Calculated properties

Q: What does DFT-r2SCAN give for LiMgAgSn in F-43m?
A: The D(E) averaged from about 0.2 eV below to about 0.2 eV above E_F is 0.163 states/eV per atom and the mean carrier speed at the Fermi energy is 9.002 10⁵ m/s.

In the lab, InP (F-43m) at ambient pressure shows a hole mass of 0.64 m_e (weighted average), a shear modulus of 34 GPa, a Young's modulus of 86 GPa and a C12 of 57.6 GPa (single crystal, 298 K). In the lab, InP (zinc blende, F-43m) at ambient pressure shows a C11 of 102.2 GPa (300 K).
Task: estimate the DFT-PBEsol result for ZB indium monophosphide (external pressure of 4 GPa).
Answer: reciprocal of the direction-averaged inverse hole effective mass 0.146 mₑ, modulus of rigidity (Hill average) 31.70 GPa, modulus of elasticity (Hill average) 84.57 GPa, elastic constant C11 111.1 GPa and elastic constant C12 71.71 GPa

Task: estimate the DFT-PBEsol result for TaCo2Ag in P4/mmm, #123.
Answer: lowest zone-centre optic mode frequency (negative when imaginary) 101.7 cm^-1

In the lab, CuGaO2 (rhombohedral delafossite, R-3m) shows a highest zone-centre phonon of 729 cm⁻¹ (Raman spectroscopy).
Task: estimate the PET-OMAD-S (machine-learned potential) result for 2H delafossite copper(I) gallium oxide (remark: without LO-TO splitting).
Answer: top zone-centre optical mode 744 cm^-1